DFT results

[PBEsol] orthorhombic Zr2TeSe (Pmc2_1): average DOS within approximately ±0.4 eV of the Fermi level = 0.439 states/eV per atom, Hill shear modulus = 48.88 GPa, Hill-averaged Young's modulus = 126.7 GPa, max. Γ phonon freq. (computed cell) = 239.8 1/cm, Voigt-Reuss-Hill Poisson ratio ν_VRH = 0.296, longitudinal wave velocity of the polycrystalline aggregate = 4.793 km s⁻¹
[r²SCAN+rVV10] tetragonal FeScGe (P4/nmm): average DOS within approximately ±0.4 eV of the Fermi level = 0.561 states/eV per atom, spin polarization near E_F = -37.71 %, maximum spin magnetic moment on a single atom = 2.903 μ_B; vs experiment: FeScGe (hexagonal Fe2P-type, P-62m): ordered moment 0.53 μB (single crystal, for Fe, 4 K, single-crystal neutron diffraction)
[PBEsol] AlV2C MAX phase: average DOS within approximately ±0.4 eV of the Fermi level = 0.540 states/eV per atom
[r²SCAN] orthorhombic PdScMg2 (Cmcm), Ta(Sc) center, 1 in 6: average DOS within approximately ±0.4 eV of the Fermi level = 0.630 states/eV per atom
[r²SCAN] B2 FeCo (Pm-3m), Bi(Fe) center, 1 in 16: average DOS within approximately ±0.4 eV of the Fermi level = 0.448 states/eV per atom, spin polarization near E_F = -40.48 %, net spin magnetic moment per cell = 74.31 μ_B, maximum spin magnetic moment on a single atom = 3.143 μ_B
[PBEsol] MgGd3O (R-3m), Cu substituting for Mg, 1 in 6: average DOS within approximately ±0.4 eV of the Fermi level = 1.205 states/eV per atom, net spin magnetic moment per cell = 0.073 μ_B, maximum spin magnetic moment on a single atom = 6.968 μ_B
[HSE12s] In3SbSe2 (I4/mmm), neutral Se-on-Sb antisite, 30-atom cell: average DOS within approximately ±0.4 eV of the Fermi level = 0.278 states/eV per atom
[LDA] orthorhombic Cu2Ti (Cmcm), (010) slab, 6.8 Å film: average DOS within approximately ±0.4 eV of the Fermi level = 0.769 states/eV per atom